DFT results

We ran r2SCAN+SOC on Ga₄HfTi₂ in Immm, no. 71 (under 16 GPa) and found that its electronic DOS in a window of about ±0.2 eV centered on the Fermi energy is 0.379 states/eV per atom.
We ran DFT (LDA) on RuCu5Al in R3m (remark: doubtful: it includes the strain energy of another functional's geometry) and found that its enthalpy of formation is 0.09 eV per atom.
We ran optB88-vdW on AsBiTe₃ in P2₁/m, no. 11 and found that its conduction-band effective mass is 0.12 m_0.
We ran r2SCAN+D3(BJ) on STeV in P2/m, no. 10 (ferromagnetic (001) sheets with alternating magnetization) and found that its magnetic moment is 0.00 μB per atom.
We ran GFN1-xTB (tight binding) on AgCu₈ in P-31m, no. 162 (+0.5% uniaxial deformation along [1-100]) and found that its energy difference ΔE with respect to the unstrained lattice is 0.099 meV atom⁻¹ and its longitudinal stress in uniaxial tension (+) or compression (−) is 0.306 GPa.
When MoCo3 in P-6m2 is calculated with DFT-r2SCAN, the magnetic moment is 1.23 μB per atom.
When AsW in Pnma, no. 62 is calculated with DFT-r2SCAN, the d_max from W to its first coordination shell is 2.821 Å.
We ran DFT-r2SCAN on Cd2PbO4 in Pbam and found that its enthalpy of formation is -1.20 eV per atom.
We ran DFT-PBEsol on Co2PtTiGe in Amm2 (at 6 GPa) and found that its a-axis lattice constant is 4.613 Å, its lattice constant b is 4.109 Å, its c-axis lattice parameter is 7.611 Å, its ρ is 9.979 g/cm³, its nearest-neighbor distance averaged over all atoms is 2.331 Å and its mean distance d_avg of the 7 nearest atoms from the Ti site is 2.610 Å.
We ran PET-OMat-S (machine-learned potential) on Ta4Mn in I4/m and found that its V/N is 16.8 Å3/atom.
When CaZn in Pm-3m is calculated with DFT (LDA), the electronic DOS in a window of about ±0.2 eV centered on the Fermi energy is 0.668 states/eV per atom and the average band velocity magnitude at EF is 6.012 10⁵ m/s.
When BiSbU in P4/nmm, no. 129 (ε_biax = +3.6% in the (001) plane) is calculated with LDA (VWN), the electronic DOS in a window of about ±0.4 eV centered on the Fermi energy is 2.460 states/eV per atom and the maximum local spin moment is 2.070 Bohr magnetons.
We ran DFT-PBEsol on Eu₃Mg₄Y in P4/mmm, no. 123 and found that its bulk modulus B0 is 29 GPa.
We ran DFT-PBEsol on Al₈CoGa₄La₂Pt in I4/mmm, no. 139 and found that its electronic DOS in a window of about ±0.4 eV centered on the Fermi energy is 0.278 states/eV per atom.
We ran DFT-HSE06 on alpha-CW (+2.4% uniaxial deformation along [1-100]) and found that its calculated bandgap is 0.00 eV. As measured, unstrained CW (P-6m2) has a band gap of 0 eV (a metal, no gap).
We ran MACE-MPA-0+D3(BJ) (machine-learned potential) on BaHfSb2O8 in C2/m (-0.75% biaxial strain in the (001) plane) and found that its energy difference ΔE with respect to the unstrained lattice is 0.596 meV atom⁻¹ and its mean in-plane stress σ∥ (positive = tensile) is -0.748 GPa.
When Ba₂IrNiZn₆ in R-3m, no. 166 is calculated with DFT-PBEsol, the V/N is 20.9 Å3/atom.
When V2MoO8 in Cmm2 (+1.5% uniaxial strain along [100]) is calculated with DFT-PBEsol, the V/N is 13.0 Å3/atom. In experiments on unstrained V2MoO8 (Cmm2), the volume is 13.18 Å³/atom (diffraction).
When AgCa₂S₄Sc in P2/m, no. 10 is calculated with DFT-r2SCAN, the directionally averaged hole effective mass (harmonic mean) is 0.567 m_0.
We ran DFT-PBEsol on Co₃Ni in P-6m2, no. 187 and found that its V/N is 10.4 Å3/atom.
When Cu₂NbTa₃W₂ in Pmm2, no. 25 is calculated with MACE-MPA-0 (machine-learned potential), the G_Hill is 75.08 GPa, the polycrystalline Young's modulus (Hill) is 201.2 GPa, the VRH Poisson's ratio is 0.340, the isotropic aggregate VP is 4.622 km s⁻¹, the polycrystalline shear wave velocity is 2.275 km s⁻¹ and the ΘD (elastic) is 300.7 K.
When HgMgTe₄Zn₂ in C2, no. 5 is calculated with DFT-r2SCAN, the total energy with respect to the I-42m-ordered phase is -6.625 meV atom⁻¹.
We ran DFT-PBEsol on VPt3Zn2 in P4/mmm (-1.6% biaxial strain in the (001) plane) and found that its V/N is 13.7 Å3/atom.
When Al₄Co₂CuRu in I4/mmm, no. 139 is calculated with PET-OMat-S (machine-learned potential), the G_Hill is 88.26 GPa, the polycrystalline Young's modulus (Hill) is 224.7 GPa, the elastic modulus C11 is 283.2 GPa, the elastic modulus C12 is 82.21 GPa, the elastic modulus C13 is 136.9 GPa and the elastic modulus C33 is 207.9 GPa.